{"formula": "Na2Hf3Cl8", "sg": "R3m", "case": "+4.5% biaxial strain in the (11-20) plane, other dimensions held", "xc": "PBEsol", "remark": "doubtful: the gap is so narrow that the bands may be inverted", "directional harmonic mean hole mass ⟨1/m_h*⟩⁻¹ [m_0]": 1.763}
{"formula": "HfSi3C4", "sg": "P3m1, #156", "xc": "SevenNet-0 (machine-learned potential)", "ΔE_f [eV per atom]": -0.21}
{"formula": "SbSeI", "sg": "Pnma, #62", "case": "uniaxial [100] strain of +1%", "xc": "PBE+D3(BJ)", "a-axis length [Å]": 8.714, "cell parameter along the b axis [Å]": 4.107, "cell length c [Å]": 10.35, "ρ [g/cm³]": 5.876, "mean NN distance [Å]": 2.817, "minimum distance from I to its nearest neighbors [Å]": 3.150, "observed": "SbSeI (Pnma): a = 8.708, b = 4.131, c = 10.422 Å (on the paper's own axes); unstrained SbSeI (Pnma): density 5.88 g/cm³ (298 K, X-ray)"}
{"formula": "TeO3", "sg": "R-3c", "case": "at 5 GPa", "xc": "PBE", "ΔV/V_0 [%]": -5.085}
{"formula": "Fe3SiO5", "sg": "Pmn21, #31", "xc": "PBE+U", "magnetic moment per atom [Bohr magnetons per atom]": 0.00}
{"formula": "gamma-Y2Si2O7", "sg": "P21/c", "xc": "PBEsol", "average volume per atom [A^3/atom]": 12.8, "observed": "Y2Si2O7 (C2/m): volume 12.92 Å³/atom (280 K, diffraction)"}
{"formula": "θ-Al2Cu", "sg": "I4/mcm, #140", "xc": "r2SCAN", "remark": "doubtful: it includes the strain energy of another functional's geometry", "ΔE_f [eV per atom]": -0.15, "observed": "formation enthalpy -9.75 kcal/mol (298 K)"}
{"formula": "RuCo2Ni", "sg": "P4/mmm, #123", "xc": "PET-OMat-S (machine-learned potential)", "remark": "not the ground state", "G_H [GPa]": 108.9, "isotropic Young's modulus in the Voigt–Reuss–Hill (VRH) scheme [GPa]": 270.2, "elastic stiffness constant C11 [GPa]": 348.5, "elastic stiffness constant C12 [GPa]": 62.92, "elastic stiffness constant C13 [GPa]": 130.5, "elastic stiffness constant C33 [GPa]": 226.2}
{"formula": "Ge4SSe3", "sg": "Pm, #6", "case": "(001)-plane biaxial strain: +1%, cell clamped out of plane", "xc": "GW (G0W0@PBE)", "calculated smallest direct gap [eV]": 1.409}
{"formula": "HgZnSeTe", "sg": "R3m, #160", "xc": "Stillinger-Weber (force field)", "average volume per atom [A^3/atom]": 27.7}
{"formula": "Hf4SSe5Te2", "sg": "Pm, #6", "case": "keeping the Mo4SSe5Te2 lattice", "xc": "PBE+D3(BJ)", "calculated energy gap [eV]": 0.00}
{"formula": "TaMoIn6", "sg": "P4/mmm, #123", "case": "(100) plane strained biaxially by +1%", "xc": "PBE", "calculated energy gap [eV]": 0.00}
{"formula": "CoPdNi2Si8", "sg": "Cm, #8", "case": "(010) plane strained biaxially by +0.8%", "xc": "PBEsol", "calculated energy gap [eV]": 0.00}
{"formula": "L12 Ni3Fe", "case": "(110) plane strained biaxially by +1.6%", "xc": "EAM (force field)", "E_strained − E_unstrained [meV/atom]": 9.500, "mean biaxial stress (tension positive) [GPa]": 8.607}
{"formula": "Ti2CO2", "sg": "I4/mmm", "xc": "rev-vdW-DF2", "DOS within ~0.2 eV of E_F [states/eV per atom]": 0.139}
{"formula": "CdZnP2S6", "sg": "C2, #5", "xc": "PBE+D3(BJ)", "minimum distance from Zn to its nearest neighbors [Å]": 2.552, "d_max from Zn to its first coordination shell [Å]": 2.562}
{"formula": "Ir4AlGa3", "sg": "Im-3m, #229", "xc": "PBEsol", "average volume per atom [A^3/atom]": 13.6}
{"formula": "WZ AlAs", "case": "uniaxial [1-100] strain of -0.75%", "xc": "WC", "calculated energy gap [eV]": 1.56, "observed": "unstrained AlAs (zincblende, F-43m): band gap 2.13 eV (300 K, indirect)"}
{"formula": "SnPbSeTe", "sg": "P21/m", "case": "+2.4% biaxial strain in the (100) plane", "xc": "LDA", "calculated energy gap [eV]": 0.00}
{"formula": "HgTe", "sg": "P3221", "case": "+0.5% biaxial strain in the (0001) plane", "xc": "r2SCAN", "lowest zone-center optical phonon frequency (negative if imaginary) [1/cm]": 21.11}
{"formula": "Li2NbBiO6", "sg": "R3, #146", "case": "(0001)-plane biaxial strain: +4.5%, cell clamped out of plane", "xc": "r2SCAN", "calculated energy gap [eV]": 1.61}
{"formula": "NaCl-type MgSe", "xc": "GW (G0W0@PBEsol)", "calculated smallest direct gap [eV]": 3.884, "observed": "MgSe (zinc blende, F-43m): band gap 4.05 eV (300 K)"}
{"formula": "ScZr3Si4", "sg": "Imm2, #44", "case": "(001) plane strained biaxially by +3%", "xc": "rVV10", "calculated energy gap [eV]": 0.00}
{"formula": "AuAlSb4O12", "sg": "P2/m, #10", "case": "(010) plane strained biaxially by -0.8%", "xc": "r2SCAN", "remark": "doubtful", "DOS within ~0.4 eV of E_F [states/eV per atom]": 0.090}